[DFT (PBE)] intermetallic TiFe in #221, under 8 GPa pressure: a = 2.916 Å, crystallographic density D_x = 6.945 g cm⁻³, average nearest-neighbour interatomic distance = 2.525 Å, distance from titanium to the closest atom in its first coordination shell = 2.525 Å, maximum distance from Ti to its first-shell neighbors = 2.525 Å, relative volume change = -3.796 % [experiment: TiFe (ordered bcc, Pm-3m) at ambient pressure: a = 2.97 Å; TiFe (CsCl type, Pm-3m) at ambient pressure: density 6.5 g/cm³]
[rev-vdW-DF2] Ge2SbAuTe5 in #156, +2% (0001) biaxial strain: a = 4.330 Å, unit cell dimension c = 15.51 Å, crystallographic density D_x = 7.267 g cm⁻³, average nearest-neighbour interatomic distance = 2.960 Å, distance from germanium to the closest atom in its first coordination shell = 2.968 Å, maximum distance from Ge to its first-shell neighbors = 3.030 Å
[PBE+D3(BJ)] Ga4TeSeS2 in #156, +0.8% (0001) biaxial strain: a = 3.807 Å, unit cell dimension c = 31.32 Å, crystallographic density D_x = 4.643 g cm⁻³, average nearest-neighbour interatomic distance = 2.456 Å, distance from sulfur to the closest atom in its first coordination shell = 2.413 Å, maximum distance from S to its first-shell neighbors = 2.414 Å
[DFT (PBE)] In4Te2SeS in #8, -2.25% (100) biaxial strain: a = 11.87 Å, unit-cell parameter b = 6.819 Å, unit cell dimension c = 8.164 Å, crystallographic density D_x = 5.640 g cm⁻³, average nearest-neighbour interatomic distance = 2.795 Å, distance from selenium to the closest atom in its first coordination shell = 2.654 Å
[DFT (PBE)] intermetallic Ni5Au8Ag2 in #58: a = 9.338 Å, unit-cell parameter b = 17.10 Å, unit cell dimension c = 2.907 Å
[DFT (PBEsol)] NiSi (nickel monosilicide) in #59, +2.4% (100) biaxial strain: a = 2.851 Å, unit-cell parameter b = 3.335 Å, unit cell dimension c = 4.795 Å, crystallographic density D_x = 6.320 g cm⁻³, average nearest-neighbour interatomic distance = 2.359 Å, distance from silicon to the closest atom in its first coordination shell = 2.359 Å [experiment: NiSi (Pmmn): a = 3.021 Å (synchrotron powder XRD, on the paper's own axes); unstrained NiSi (B31 (MnP type), Pnma): density 5.86 g/cm³]
[DFT (PBEsol)] yttrium scandium indium nitride Y2ScInN4 in #160, under 4 GPa pressure: a = 3.329 Å, unit cell dimension c = 32.00 Å, crystallographic density D_x = 6.385 g cm⁻³, average nearest-neighbour interatomic distance = 2.318 Å, distance from yttrium to the closest atom in its first coordination shell = 2.354 Å, maximum distance from Y to its first-shell neighbors = 2.396 Å
[DFT (PBEsol)] SnGeSi14 in #111: a = 5.515 Å, unit cell dimension c = 11.02 Å, crystallographic density D_x = 2.895 g cm⁻³, average nearest-neighbour interatomic distance = 2.375 Å, distance from germanium to the closest atom in its first coordination shell = 2.385 Å, maximum distance from Ge to its first-shell neighbors = 2.385 Å
[DFT (PBE)] KSbSe2 in #13, -3% (100) biaxial strain: a = 6.724 Å, unit-cell parameter b = 6.431 Å, unit cell dimension c = 13.13 Å, crystallographic density D_x = 3.972 g cm⁻³, average nearest-neighbour interatomic distance = 2.757 Å, distance from antimony to the closest atom in its first coordination shell = 2.597 Å
[rev-vdW-DF2] Ge2Bi2Te5 in #160, +1% (0001) biaxial strain: a = 4.330 Å, unit cell dimension c = 53.52 Å, crystallographic density D_x = 6.884 g cm⁻³, average nearest-neighbour interatomic distance = 3.000 Å, distance from germanium to the closest atom in its first coordination shell = 2.862 Å, maximum distance from Ge to its first-shell neighbors = 2.870 Å [experiment: unstrained Ge2Bi2Te5 (trigonal, P-3m1): density 7.244 g/cm³ (from X-ray cell)]
[DFT (PBEsol)] W2Ti2Si3Ge in #25, -1% (010) biaxial strain: a = 3.011 Å, unit-cell parameter b = 8.103 Å, unit cell dimension c = 4.733 Å, crystallographic density D_x = 8.921 g cm⁻³, average nearest-neighbour interatomic distance = 2.603 Å, distance from titanium to the closest atom in its first coordination shell = 2.603 Å
[DFT (PBE)] IrNi7Ge2Si6 in Pm, +1% biaxial strain in the (001) plane: a = 5.331 Å, unit-cell parameter b = 3.431 Å, unit cell dimension c = 11.41 Å, crystallographic density D_x = 7.292 g cm⁻³, average nearest-neighbour interatomic distance = 2.325 Å, distance from nickel to the closest atom in its first coordination shell = 2.276 Å
[DFT (r2SCAN)] silver sulfide Ag8S in #71, starting from the Immm structure: a = 6.007 Å, unit-cell parameter b = 7.360 Å, unit cell dimension c = 7.882 Å, crystallographic density D_x = 8.530 g cm⁻³, average nearest-neighbour interatomic distance = 2.555 Å, shortest Ag nearest-neighbor distance = 2.384 Å
[DFT (PBE)] hexagonal tungsten(VI) oxide in #191: a = 7.456 Å, unit cell dimension c = 3.834 Å, crystallographic density D_x = 6.257 g cm⁻³, average nearest-neighbour interatomic distance = 1.919 Å, shortest W nearest-neighbor distance = 1.917 Å [experiment: a = 7.298, c = 3.899 Å (diffraction); WO3 (P21/c): density 7.27 g/cm³ (X-ray density)]
[DFT (PBE)] Fe2PtNi in Cmmm: a = 5.204 Å, unit-cell parameter b = 7.406 Å, unit cell dimension c = 2.654 Å, crystallographic density D_x = 11.87 g cm⁻³, average nearest-neighbour interatomic distance = 2.602 Å
[DFT (r2SCAN)] SnSiGe2 in #8: a = 13.62 Å, unit-cell parameter b = 4.115 Å, unit cell dimension c = 7.151 Å, crystallographic density D_x = 4.910 g cm⁻³, average nearest-neighbour interatomic distance = 2.460 Å, lattice angle β of the conventional cell = 99.87 deg
[DFT (r2SCAN)] intermetallic TiTaCoAl3 in #38, +0.75% (010) biaxial strain: a = 3.977 Å, unit-cell parameter b = 3.655 Å, unit cell dimension c = 12.23 Å, crystallographic density D_x = 6.886 g cm⁻³, average nearest-neighbour interatomic distance = 2.634 Å, distance from tantalum to the closest atom in its first coordination shell = 2.723 Å
[PBE+D3(BJ)] PtSeTe in #156, under 2 GPa pressure: a = 3.907 Å, unit cell dimension c = 4.819 Å, crystallographic density D_x = 10.47 g cm⁻³, average nearest-neighbour interatomic distance = 2.599 Å, distance from selenium to the closest atom in its first coordination shell = 2.576 Å, maximum distance from Se to its first-shell neighbors = 2.576 Å
[PBE+U] Cs2NaGdCl6 in Fm-3m: a = 10.97 Å [experiment: a = 10.792 Å (elpasolite (cubic K2NaAlF6 type), powder X-ray diffraction)]
[DFT (PBE)] CeOTe in P3m1, -1.6% biaxial strain in the (11-20) plane: a = 3.822 Å, unit cell dimension c = 17.50 Å, crystallographic density D_x = 6.296 g cm⁻³, average nearest-neighbour interatomic distance = 2.632 Å, distance from oxygen to the closest atom in its first coordination shell = 2.256 Å, maximum distance from O to its first-shell neighbors = 2.396 Å
[DFT (PBE)] strontium scandium silicide SrSc2Si2 in #99: a = 4.800 Å, unit cell dimension c = 6.903 Å, crystallographic density D_x = 2.440 g cm⁻³, average nearest-neighbour interatomic distance = 2.746 Å
[DFT (r2SCAN)] barium titanium lead oxide Ba2TiPbO6 in #123: a = 4.153 Å, unit cell dimension c = 8.260 Å, crystallographic density D_x = 7.291 g cm⁻³, average nearest-neighbour interatomic distance = 2.184 Å
[DFT (r2SCAN)] In2Al3P2As3 in #160: a = 4.073 Å, unit cell dimension c = 50.02 Å, crystallographic density D_x = 4.140 g cm⁻³, average nearest-neighbour interatomic distance = 2.453 Å
[DFT (PBEsol)] intermetallic CoNi2Cu3Sn2 in #6, -1.5% uniaxial deformation along [100]: a = 4.629 Å, unit-cell parameter b = 4.260 Å, unit cell dimension c = 5.238 Å, crystallographic density D_x = 9.717 g cm⁻³, average nearest-neighbour interatomic distance = 2.568 Å, distance from cobalt to the closest atom in its first coordination shell = 2.580 Å